DFT results

revPBE+D3(BJ) gives a two-dimensional crystal of AlGa2InS6 [Cm] (thickness of 2 layers) (remark: doubtful) a conduction band minimum below the vacuum level of 5.17 eV. DFT-PBEsol gives a two-dimensional crystal of ordered SnS1.5Se0.5 a conduction band minimum below the vacuum level of 5.29 eV. DFT-PBEsol gives the (100) facet of InNaSeTe [C2/m] (4.0 Å thick film) a conduction band minimum below the vacuum level of 3.66 eV. DFT-PBEsol predicts that V_Te (q = 0) (site 7 of 9) in a sheet of Bi5SbTe9 (30-atom simulation cell) (remark: doubtful) has a conduction band minimum below the vacuum level of 4.29 eV. DFT-PBE gives the (11-20) facet of F4KY [R-3m] (6.0 Å thick film) a conduction band minimum below the vacuum level of 1.97 eV. PBE+D3(BJ) gives a two-dimensional crystal of InS [P63/mmc] (thickness of 4 layers) a conduction band minimum below the vacuum level of 4.86 eV. DFT-HSE06 gives a neutral Se vacancy in a sheet of HfSSe (36-atom cell) (remark: doubtful: the step to a band edge, which was taken from another method's bands, may not hold here) a conduction band minimum below the vacuum level of 4.66 eV. DFT-PBEsol gives the (010) facet of LaLuNa2S4 [C2/m] (10.1 Å thick film) a conduction band minimum below the vacuum level of 2.69 eV. HSE06@PBE predicts that a two-dimensional crystal of alpha-SeSn (thickness of 2 layers) has a conduction band minimum below the vacuum level of 3.39 eV. In experiments on SeSn (orthorhombic (GeS-type, Pnma)), the electron affinity is 4.03 eV ((100) face, photoemission plus optical absorption). DFT-r2SCAN gives a two-dimensional crystal of BN [Fmm2] (thickness of 2 layers) a conduction band minimum below the vacuum level of 1.28 eV. In experiments on BN (cubic, F-43m), the electron affinity is -0.3 eV. DFT (LDA) gives a two-dimensional crystal of As2GePb [Cm] (thickness of 2 layers) a conduction band minimum below the vacuum level of 4.68 eV. DFT-PBEsol gives the (101) facet of Bi2O2Se [I4/mmm] (7.5 Å thick film) a conduction band minimum below the vacuum level of 3.02 eV. PW91 predicts that the (11-20) facet of BGaInP3 [P3m1] (3.7 Å thick film) has a conduction band minimum below the vacuum level of 3.70 eV. DFT-PBE gives the (110) facet of InP (4.2 Å thick film) a conduction band minimum below the vacuum level of 3.40 eV. As measured, the (110) surface of InP (F-43m) has an electron affinity of 4.38 eV (single crystal, (110) face, photoelectric threshold minus gap). AM05 predicts that the (110) surface of anatase HfO2 [I41/amd] (5.7 Å film) has a conduction band minimum below the vacuum level of 2.51 eV. Measurements on HfO2 (phase not stated) find an electron affinity of 2.5 eV. DFT-r2SCAN predicts that a sheet of In2TeSe [R3m] (2 layers) (remark: doubtful) has a conduction band minimum below the vacuum level of 4.15 eV. PBE+D3 predicts that a (10-10) thin film of TeZn (≈11 Å thick, Te → S substitution at the outermost Te sites) has a conduction band minimum below the vacuum level of 3.72 eV. DFT-PBE gives the (10-10) facet of wurtzite MgTe (16.0 Å thick film) a conduction band minimum below the vacuum level of 3.43 eV. DFT-PBE gives the (11-20) facet of AlBP2 [R3m] (5.3 Å thick film) a conduction band minimum below the vacuum level of 3.96 eV. HSE06@PBE predicts that the (100) facet of As2Ga3P [Imm2] (4.0 Å thick film) has a conduction band minimum below the vacuum level of 3.42 eV. revTPSS predicts that the (010) facet of In3PSb2 [Imm2] (13.4 Å thick film) has a conduction band minimum below the vacuum level of 4.10 eV. DFT-PBEsol predicts that a sheet of WMoSe3Te (remark: doubtful) has a conduction band minimum below the vacuum level of 4.00 eV. PBE+D3(BJ) predicts that the (100) facet of MgO3Zn2 [C2/m] (8.9 Å thick film) has a conduction band minimum below the vacuum level of 4.12 eV. DFT-PBEsol predicts that the (11-20) facet of CGeSiSn [P3m1] (7.4 Å thick film) has a conduction band minimum below the vacuum level of 4.34 eV. WC gives the (11-20) facet of ordered Hg0.5Zn0.5Te [R3m] (6.7 Å thick film) a conduction band minimum below the vacuum level of 3.95 eV. DFT-HSE06 predicts that P_Se in a sheet of ordered AlSe0.5S0.5 (1 in every 9 substituted) has a conduction band minimum below the vacuum level of 4.95 eV. HSE06@PBE predicts that a sheet of SnPtS2Se2 [P2/m] (2 layers) has a conduction band minimum below the vacuum level of 4.56 eV. PBE0@PBE gives the (110) facet of cubic F6K2Si [Fm-3m] (5.7 Å thick film) a conduction band minimum below the vacuum level of 0.85 eV. DFT-r2SCAN gives a two-dimensional crystal of rhombohedral MoS2 (thickness of 3 layers) (remark: doubtful) a conduction band minimum below the vacuum level of 4.40 eV. When MoS2 (P63/mmc) is measured, the electron affinity is 4 eV. r²SCAN+D3(BJ) gives a two-dimensional crystal of ordered In0.5Ga0.5Se [P3m1] (thickness of 2 layers) (remark: doubtful) a conduction band minimum below the vacuum level of 4.58 eV. PBE+D3(BJ) gives a sheet of BiSbSeTe2 [R3m] (1 layer) (remark: doubtful) a conduction band minimum below the vacuum level of 4.40 eV. WC gives a sheet of ZrNBr a conduction band minimum below the vacuum level of 4.64 eV.